Computed values

Crystal; Symmetry; Case; experimental value; Functional; Remark; Result
CuNb2Hf; P4/mmm, No. 123; cell parameters taken from HfZr2Cu; -; PBEsol; -; c44 57.23 GPa
Co12PdRu3; P-6m2; -; -; MACE-MPA-0 (machine-learned potential); -; compression modulus 199 GPa
As4N6O; Pnnm, No. 58; -; -; r2SCAN; doubtful; hole conductivity effective mass (directional harmonic mean) 2.152 mₑ
tungsten; Pm-3n, No. 223; -0.5% strain applied along the [110] axis; unstrained W (β, Pm-3n): band gap 0 eV (a metal, no gap); PBEsol; -; theoretical electronic band gap 0.00 eV
OsN3O3Br; P63mc, No. 186; -; -; r2SCAN+D3(BJ); doubtful: two programs disagree under rVV10; hole conductivity effective mass (directional harmonic mean) 2.899 mₑ
AlSiSb; P3m1; +3% biaxial strain in the (11-20) plane; -; MACE-MPA-0 (machine-learned potential); -; "E(ε) − E(0) 15.07 meV/atom; avg. in-plane stress (+ = tension) 2.931 GPa"
IrErSi3; I4mm, No. 107; -1.6% strain applied along the [001] axis; -; SevenNet-l3i5 (machine-learned potential); -; "E(ε) − E(0) 1.060 meV/atom; uniaxial stress (tension positive) -1.245 GPa"
MoNbBa2O6; Fm-3m, No. 225; at 20 GPa; -; PBEsol; not the ground state; magnetization M 0.00 Bohr magnetons per atom
sodium hydrosulfide; Pmc21, No. 26; -; -; DD-r2SCANH; -; theoretical min. direct gap 6.026 eV
Hg4SSe2Te; P4mm, No. 99; -; -; r2SCAN; -; electronic DOS in a window of about ±0.2 eV centered on the Fermi energy 0.500 states/eV per atom
Ag2BaNb2O7; I4/mmm; -; -; r2SCAN; -; V/N 14.2 Å3/atom
InScSi2O7; Imma, No. 74; (001)-plane biaxial strain: -3%; -; MGGAC; -; theoretical electronic band gap 3.95 eV
Mo2W6Ta3; C2/m, No. 12; -; -; HSEsol; -; theoretical electronic band gap 0.00 eV
TaLaN2O; P3221, No. 154; -; -; MACE-MPA-0 (machine-learned potential); -; "GH 99.47 GPa; Young's modulus (Voigt–Reuss–Hill average) 256.3 GPa; ΔE relative to Fmmm -19.67 meV/atom; isotropic Poisson ratio (VRH) 0.288; speed of sound (longitudinal, polycrystalline) 6.096 km s⁻¹; transverse sound velocity vt of the polycrystalline aggregate 3.325 km s⁻¹"
ZnHg2Te3; Immm, No. 71; cell parameters taken from Cd2ZnTe3; -; PBEsol; -; electronic DOS in a window of about ±0.2 eV centered on the Fermi energy 0.526 states/eV per atom
Heusler SnMnCu2; -; ↑↑ spin arrangement; SnMnCu2 (Heusler, Fm-3m): ordered moment 4.1 μB (for Mn); TM; -; max. atomic spin moment ms 3.656 μB
B2 AgSc; Pm-3m; +0.5% biaxial strain in the (001) plane; unstrained AgSc (Pm-3m): volume 19.86 Å³/atom (diffraction); PBEsol; -; V/N 19.4 Å3/atom
CrPSiO; Pmc21, No. 26; ↑↑ spin arrangement; -; PBEsol; -; magnetization M 0.94 Bohr magnetons per atom
RbNbH6; Pmmm; at 2.5 GPa; -; r2SCAN+D3(BJ); -; electronic DOS in a window of about ±0.2 eV centered on the Fermi energy 0.302 states/eV per atom
Pd5Ag2Cu2Sn3; Imm2; -; -; SOGGA; -; electronic DOS in a window of about ±0.4 eV centered on the Fermi energy 0.393 states/eV per atom
Li2HSbS4; P1, No. 1; -; -; MACE-MPA-0 (machine-learned potential); -; "GH 9.74 GPa; Young's modulus (Voigt–Reuss–Hill average) 24.42 GPa; isotropic Poisson ratio (VRH) 0.253; speed of sound (longitudinal, polycrystalline) 3.456 km s⁻¹; transverse sound velocity vt of the polycrystalline aggregate 1.986 km s⁻¹; θD from the mean sound velocity 233.4 K"
FeLaMg2Ba; Imma, No. 74; Imma configuration; -; PET-OMat-S (machine-learned potential); -; "transverse sound velocity vt of the polycrystalline aggregate 2.068 km s⁻¹; θD from the mean sound velocity 223.5 K"
Co2Na2TeO6; C2/m, No. 12; -; ordered moment 1.83 μB (for Co, 1.6 K, neutron powder diffraction); PBEsol; -; max. atomic spin moment ms 2.542 μB
Ba2WAgO6; C2/m; -; -; LDA; -; electronic DOS in a window of about ±0.2 eV centered on the Fermi energy 0.248 states/eV per atom